When Li₃CuCl₄ (I-42m) is calculated with mBEEF, the V/N is 19.9 Å^3/atom. We ran r2SCAN+D3(BJ) on Bi3SbSe3Te3 (R3m) and found that its V/N is 31.3 Å^3/atom. We ran PET-OMAD-S (machine-learned potential) on Sr₂Au (Fm-3m) and found that its V/N is 35.6 Å^3/atom. When ZnCdHg₂SeTe₃ (Pmm2) is calculated with Stillinger-Weber (force field), the V/N is 30.8 Å^3/atom. We ran PET-OMat-S (machine-learned potential) on AgAlSn (F-43m) and found that its V/N is 22.5 Å^3/atom. When D022 TaAl₃ (-1% biaxial strain in the (001) plane) is calculated with MACE-MPA-0 (machine-learned potential), the V/N is 15.0 Å^3/atom. As measured, unstrained TaAl3 (I4/mmm) has a volume of 15.75 Å³/atom (293 K, diffraction). We ran PET-OMAD-S (machine-learned potential) on Ta₂AlC MAX phase (-1.2% biaxial strain in the (10-10) plane) and found that its V/N is 13.9 Å^3/atom. When LaMo₅ (P4/mmm) is calculated with PET-OMat-S (machine-learned potential), the V/N is 18.3 Å^3/atom. We ran PET-OMAD-S (machine-learned potential) on Ba2IrCu (R3m) and found that its V/N is 34.5 Å^3/atom. We ran LDA on MgNiP (P-6m2) and found that its V/N is 14.2 Å^3/atom. When MgHg₃Ir₂Cu₆ (R3m) is calculated with PET-MAD-S 1.6 (machine-learned potential), the V/N is 14.9 Å^3/atom. We ran MS-B86bl on Ta₂Co (I4/mcm) and found that its V/N is 15.2 Å^3/atom. In the lab, Ta2Co (I4/mcm) shows a volume of 15.49 Å³/atom (diffraction).